Formula  Symmetry  System  Theory  Result  experiment
rock-salt barium sulfide  -  +0.8% (001) biaxial strain  PBE+D3(BJ)  strain-induced change in total energy 1.493 meV per atom; mean in-plane stress (negative in compression) 0.880 GPa  -
Ga2AlP2Sb  Cm  with the lattice vectors of Ga2AlP2As  HSE06@PBE  calculated direct band gap 1.264 eV  -
hexagonal InGaO3  P63/mmc  at 9 GPa  DFT (PBEsol)  length of lattice vector a 3.282 Å; c-axis lattice parameter 11.88 Å; ρ 6.970 g/cm3; mean NN distance 1.962 Å; minimum first-shell distance around O 1.895 Å; distance from oxygen to the furthest atom in its first coordination sphere 2.161 Å  InGaO3 (P63/mmc) at ambient pressure: a = 3.31, c = 12.039 Å (database record of J. Inorg. Nucl. Chem. 30)
cubic strontium fluoride  -  -  PBE+D3(BJ)  calculated energy gap 6.79 eV  -